* AuIn2 (space group I4/mcm): r²SCAN basal-plane ρ_e-ph at 300 K 16.32 μΩ·cm, 300 K lattice-scattering resistivity along c 20.63 μΩ·cm, electron-phonon coupling strength λ 0.780, mean free path l_e of conduction electrons at 300 K 7.303 nm [measured: AuIn2 (Fm-3m): resistivity = 8 μΩ cm (295 K, quoted from Jan et al.)]
* Ni₆Ge₂Si (space group No. 189), biaxial ε_∥ = -2%, (0001) plane: PBEsol basal-plane ρ_e-ph at 300 K 21.93 μΩ·cm, 300 K lattice-scattering resistivity along c 15.27 μΩ·cm, electron-phonon coupling strength λ 0.243, mean free path l_e of conduction electrons at 300 K 9.397 nm
* Pd₂AgSn₂ (space group No. 156): r²SCAN basal-plane ρ_e-ph at 300 K 13.48 μΩ·cm, 300 K lattice-scattering resistivity along c 27.24 μΩ·cm, electron-phonon coupling strength λ 0.361, mean free path l_e of conduction electrons at 300 K 9.880 nm
* HfZrMoN₃ (space group No. 186): PBEsol (remark: doubtful) basal-plane ρ_e-ph at 300 K 110.5 μΩ·cm, 300 K lattice-scattering resistivity along c 247.6 μΩ·cm, electron-phonon coupling strength λ 1.320, mean free path l_e of conduction electrons at 300 K 1.381 nm
* Ba₂AuCu (space group No. 123): r²SCAN basal-plane ρ_e-ph at 300 K 28.25 μΩ·cm, 300 K lattice-scattering resistivity along c 30.41 μΩ·cm, electron-phonon coupling strength λ 0.638, mean free path l_e of conduction electrons at 300 K 4.385 nm
* ZrNbGaC (space group No. 186): PBEsol basal-plane ρ_e-ph at 300 K 24.95 μΩ·cm, 300 K lattice-scattering resistivity along c 21.52 μΩ·cm, electron-phonon coupling strength λ 0.244, mean free path l_e of conduction electrons at 300 K 10.02 nm
* TiNbGaC (space group P-6m2): r²SCAN basal-plane ρ_e-ph at 300 K 26.75 μΩ·cm, 300 K lattice-scattering resistivity along c 46.20 μΩ·cm, electron-phonon coupling strength λ 0.250, mean free path l_e of conduction electrons at 300 K 7.712 nm
* ScPd₅S (space group No. 123): r²SCAN basal-plane ρ_e-ph at 300 K 66.69 μΩ·cm, 300 K lattice-scattering resistivity along c 45.14 μΩ·cm, electron-phonon coupling strength λ 0.398, mean free path l_e of conduction electrons at 300 K 4.460 nm